{"compound": "wurtzite InSb", "space_group": "P63mc", "method": "AM05", "remark": "without LO-TO splitting", "top zone-centre optical mode [1/cm]": 179, "expt.": "InSb (zincblende, F-43m): highest zone-centre phonon = 179.6 cm⁻¹ (300 K, polarized micro-Raman)"}
{"compound": "As2B3N6Y", "space_group": "P3m1", "method": "GFN1-xTB (tight binding)", "remark": "doubtful: it relaxed to a cell whose proportions differ from the given one's by over 8%", "V/N [Å3/atom]": 11.0}
{"compound": "MnNiO6Ti2", "space_group": "R3", "system": "sheared by +3.38% between the [11-20] and [0001] axes", "method": "PET-OMat-S (machine-learned potential)", "strain energy [meV/atom]": 2.473, "σ_shear [GPa]": 2.138}
{"compound": "diamond cubic Si", "space_group": "Fd-3m", "method": "GGA-PBEsol", "bulk modulus B [GPa]": 94, "expt.": "bulk modulus = 98.8 GPa (300 K)"}